cubic Ag2O in Pn-3m; DFT (r2SCAN); calculated band-gap energy 0.24 eV; vs expt.: band gap = 1.2 eV
Na3PS4 in P-421c, at 6 GPa; HSE06@PBE; calculated band-gap energy 2.98 eV; vs expt.: Na3PS4 (P-421c) at ambient pressure: band gap = 4.05 eV (powder, UV-vis diffuse reflectance)